Computed values

Formula & Space group & System & Method & Remark & Result & observed \\
\hline
LiIn2Sn & Fm-3m & - & rev-vdW-DF2 & - & energy of formation -0.09 eV per atom & - \\
MgZnBiI & P3m1 & - & DFT-LDA & without LO-TO splitting & top optical phonon 292 cm⁻¹ & - \\
trigonal Zr$_{3}$CN$_{2}$ & No. 164 & +2.25% [1$\bar{1}$00] uniaxial strain & DFT (PBEsol) & - & density of states within about 0.2 eV of the Fermi level 0.296 states/eV per atom; energy relative to the unstrained cell 7.265 meV/atom; uniaxial stress, positive in tension 8.698 GPa & - \\
monoclinic ordered Ta$_{0.5}$Nb$_{0.5}$Si$_{2}$ & No. 3 & - & SCAN & - & density of states within about 0.4 eV of the Fermi level 0.293 states/eV per atom & - \\
monoclinic Ta$_{2}$ZrMgO$_{8}$ & No. 3 & - & DFT (PBEsol) & - & volume 11.6 Å³ per atom & - \\
monoclinic ordered Ta$_{0.5}$Nb$_{0.5}$N & No. 5 & uniaxially strained by -3.6% along [100], zero transverse strain & DFT-LDA & doubtful: the gap is so narrow that the bands may be inverted & hole mass (harmonic mean over directions) 0.738 m_e & - \\
Ag2AuSn & P3m1 & at 8 GPa & r2SCAN meta-GGA & - & volume 18.1 Å³ per atom & - \\
monoclinic ordered Ga$_{0.5}$In$_{0.5}$N & No. 12 & - & DFT-LDA & doubtful: the gap is so narrow that the bands may be crossed or inverted & calculated smallest direct gap 0.334 eV & Ga0.5In0.5N (alloy, wurtzite, P63mc): band gap = 1.75 eV (film, 295 K, optical absorption) \\